DFT results

[PBE+U] CrBa3F10 in Cmcm: magnetic moment = 0.14 μB/atom
[PBEsol+D3(BJ)] GaAs: hole mass (harmonic mean over directions) = 0.054 m_e [measured: hole mass 0.47 m_e]
[PBE+D2] Ni5Fe3 in Pmm2: magnetic moment = 1.40 μB/atom
[PBEsol] Pb2ZrTiO6 in Amm2, +2% uniaxial strain along [100] (remark: doubtful): electron effective mass = 0.46 m_e
[PBEsol] Hf2ZrSr3O9 in P4/mmm, +3% equibiaxial strain in (001), other strain components zero: mean distance to the nearest neighbour = 2.259 Å, shortest distance from O to its first shell of neighbours = 2.052 Å, longest distance from O to its first shell of neighbours = 2.119 Å
[PBE] CuTa in P4/mmm: bulk modulus = 177 GPa
[MACE-MPA-0 (machine-learned potential)] TiZrSi2O8 in P321, ordered P321 structure with 0% unlike-atom pairs: volume = 20.0 Å³/atom
[HSE06@PBE] SnSi7 in P-43m: calculated band gap = 0.71 eV
[r2SCAN] orthorhombic Cu3LaBa2O7, -1.5% (001) biaxial strain: mean in-plane stress, positive in tension = -4.451 GPa
[EAM (force field)] CuCoFe2 in P2/m: lowest optical phonon at the zone centre (negative if imaginary) = 96.07 cm⁻¹
[r2SCAN] LaSO in Cmce, +1.5% uniaxial strain parallel to [100] (remark: without LO-TO splitting): highest zone-center phonon = 503 cm-1 [measured: unstrained LaSO (Cmce): highest zone-centre phonon 498 cm⁻¹ (powder, Raman)]
[PBE] Ru2PbCaO6 in Imm2, using the SrPbRu2O6 cell parameters: mean distance to the nearest neighbour = 2.110 Å, mean distance from the Ca site to its 5 nearest neighbours = 2.437 Å
[rigid-ion Morse (force field)] TiZrSr2O6 in P4/mmm (remark: without LO-TO splitting): highest zone-center phonon = 963 cm-1
[PBE] ReSnS2Se2, 2D sheet: mean distance to the nearest neighbour = 2.479 Å, height between the outermost atoms = 3.399 Å, lattice constant a = 3.346 Å, lattice constant b = 6.503 Å, mean distance from the Sn site to its 6 nearest neighbours = 2.738 Å
[rigid-ion Morse (force field)] AlZnScO4 in R3m: volume = 10.7 Å³/atom
[PBE] Ag2GeO2 in C2/c: calculated smallest direct gap = 1.468 eV